Calculated properties

HISS+SOC run on lithium orthotellurate (space group R-3) finished: calculated band gap = 6.48 eV
HSE06 run on Ba3La (space group Cmmm) finished: incompressibility = 11 GPa
PBEsol on HSE06 bands+SOC run on layered hexagonal MgMoN2, +2% biaxial strain in the (0001) plane finished: directionally averaged electron mobility at 300 K = 160.7 cm²/Vs, average electron mobility in the strained plane at 300 K = 241.0 cm²/Vs, μ_e at 300 K (⊥ strained plane) = 0.094 cm²/Vs, μ_h (300 K, directional average) = 471.3 cm²/Vs, μ_p (∥ strained plane, avg., 300 K) = 610.2 cm²/Vs, μ_p normal to the strained plane at 300 K = 193.4 cm²/Vs
PBEsol run on Ca2Zn4S5Se (space group P3m1) finished: volume = 23.0 Å^3/atom
PBEsol run on Sr4As2N (space group I4/mmm) finished: C44 = 23.31 GPa, ν_VRH = 0.275, v_L (polycrystal) = 4.213 km s⁻¹, polycrystalline shear wave velocity = 2.345 km s⁻¹, Debye temperature derived from elastic moduli = 258.0 K
HSE06 run on BaSrLi (space group I4mm) finished: lowest ω_opt(Γ) (< 0 if imaginary) = 54.66 cm^-1
optB88-vdW run on Au2SiSb (space group R-3m) (remark: doubtful: it includes the strain energy of another functional's geometry) finished: formation energy = 0.06 eV per atom
HISS run on Al3As2Sb (space group Imm2) finished: calculated E_g (direct) = 1.968 eV
PBEsol run on MgRuO4Cl (space group C2/m) finished: density of states within about 0.4 eV of the Fermi energy = 0.504 states/eV per atom, spin polarization ratio near the Fermi energy = 42.25 %, maximum zone-centre phonon frequency ω_max of the modelled cell = 918.4 cm^-1, maximum spin magnetic moment on a single atom = 0.400 μB
HSE06 run on YPt3P (space group P4mm), -1% biaxial strain in the (001) plane finished: volume = 17.0 Å^3/atom
r2SCAN run on FeAlGa (space group Fdd2) finished: average bond length from Ga to its 10 closest atoms = 2.572 Å
HSE12 run on Sr2CuS3 (space group Immm) (remark: without LO-TO splitting) finished: highest phonon wavenumber at q = 0 (without LO–TO splitting) = 325 cm^-1
WC run on InBNAs (space group R3m) finished: density of states within about 0.2 eV of the Fermi energy = 0.047 states/eV per atom
PBEsol run on Ca3NbN3 (space group Cmcm) (remark: doubtful) finished: static dielectric constant = 21.4
HSE06 run on lutetium monosilicide (space group Cmcm), on the lattice of HfSi (remark: without LO-TO splitting) finished: highest phonon wavenumber at q = 0 (without LO–TO splitting) = 438 cm^-1
r2SCAN run on CdHg2MgSSe3 (space group Pm) finished: electron effective mass m* = 0.09 m₀
SG4 run on scheelite scandium vanadate, +1.5% biaxial strain in the (001) plane finished: calculated band gap = 2.35 eV; vs experimental value: unstrained ScVO4 (I41/amd): optical gap = 3.49 eV (77 K, lowest band of the luminescence excitation spectrum)
PBEsol run on Ba4SrO5 (space group I4/m), +2.25% shear strain between [110] and [001] (remark: without LO-TO splitting) finished: highest phonon wavenumber at q = 0 (without LO–TO splitting) = 301 cm^-1
PBEsol run on FrTl2NbS4 (space group I-42m) finished: hole effective mass (harmonic mean over directions) = 0.640 m₀, C11 = 59.05 GPa, C12 = 9.20 GPa, C13 = 5.51 GPa, C33 = 34.05 GPa
r2SCAN run on high-pressure clinoenstatite (MgSiO3) (space group C2/c), -2.25% biaxial strain in the (001) plane, other dimensions held finished: lowest ω_opt(Γ) (< 0 if imaginary) = 171.7 cm^-1
rVV10 run on Pt3SSe5 (space group R3) finished: calculated band gap = 0.00 eV
PET-OMAD-S (machine-learned potential) run on MgTiRhGa (space group F-43m) finished: incompressibility = 133 GPa
HSE06 run on 1T-palladium diselenide, -2% uniaxial strain along [0001] finished: calculated band gap = 0.00 eV; vs experimental value: unstrained PdSe2 (distorted pyrite-type orthorhombic, Pbca): band gap = 0.4 eV
r2SCAN run on vanadium diarsenide (space group C2/m) finished: incompressibility = 130 GPa
HSE06 run on BaSnO3 (space group C2/m), on the lattice of PbSnO3 finished: calculated E_g (direct) = 4.189 eV; vs experimental value: unstrained BaSnO3 (Pm-3m): smallest direct gap = 3.5 eV (single crystal, onset of direct absorption, approximate, ellipsometry)
r2SCAN run on CrRh4 (space group I4/m), +0.5% uniaxial strain along [100] (remark: without LO-TO splitting) finished: highest phonon wavenumber at q = 0 (without LO–TO splitting) = 220 cm^-1
MS0 run on In4SnO8 (space group C2/m) (remark: doubtful: it includes the strain energy of another functional's geometry) finished: formation energy = -1.67 eV per atom
PBEsol+SOC run on Pd2B (space group Pnnm), -1% uniaxial strain along [001] finished: density of states within about 0.2 eV of the Fermi energy = 0.274 states/eV per atom
r2SCAN+D3(BJ) run on Mg2HfO4 (space group C2/m), -2.25% biaxial strain in the (100) plane finished: mean clamped-ion dielectric constant = 3.203, long-wavelength index of refraction (isotropic average) = 1.790
HSE06 run on gallium(II) sulfide (space group Pnnm) finished: calculated E_g (direct) = 3.207 eV; vs experimental value: GaS (P63/mmc): smallest direct gap = 2.92 eV (modulated reflectance at room temperature)
PBEsol run on Hf3TaCN3 (space group P4/mmm) finished: volume = 11.3 Å^3/atom
HSE06 run on Sc2GeSe (space group P63/mmc) finished: formation energy = -1.40 eV per atom